| Formula | Symmetry | Case | Functional | Remark | Result | experimental value |
|---|---|---|---|---|---|---|
| ZrSi2-type Ge$_{2}$Hf | - | -4.5% equibiaxial strain in (010) | DFT (r2SCAN) | - | lattice constant a 3.614 Å; b-axis lattice constant 15.68 Å; unit cell dimension c 3.585 Å; density 10.59 g/cc; mean nearest-neighbor separation 2.580 Å; shortest Ge–neighbor distance in the first coordination shell 2.515 Å | Ge2Hf (Cmcm): a = 3.793 Å (polycrystal, powder X-ray diffraction, on the paper's own axes) |
| Ga$_{2}$O$_{11}$Si$_{3}$Sn | No. 1 | - | SevenNet-l3i5+D3(BJ) (machine-learned potential) | - | E$_{form}$ -2.23 eV/atom | - |
| Hg$_{2}$I$_{6}$LiNa | No. 8 | - | DFT (r2SCAN) | - | Na–neighbour distance averaged over the 6 closest atoms 3.180 Å; Li–neighbour distance averaged over the 6 closest atoms 3.058 Å | - |
| F$_{6}$MoSr | No. 12 | +0.75% equibiaxial strain in (100) | hybrid DFT (HSE06) | doubtful | calculated energy band gap 2.18 eV | - |
| BaSe$_{3}$ | No. 63 | - | DFT (PBEsol) | without LO-TO splitting | top zone-centre optical mode 269 cm^-1 | - |
| Cu3Y2AlO6 | C2/m | - | DFT (PBEsol) | - | V/N 13.2 A^3/atom | - |
| CN$_{2}$Nb$_{6}$ | No. 162 | - | DFT-LDA | - | V/N 13.2 A^3/atom | - |
| LiO | No. 187 | under an applied pressure of 12 GPa | DFT (r2SCAN) | - | V/N 7.3 A^3/atom | LiO (P63/mmc) at ambient pressure: volume = 8.37 Å³/atom (diffraction) |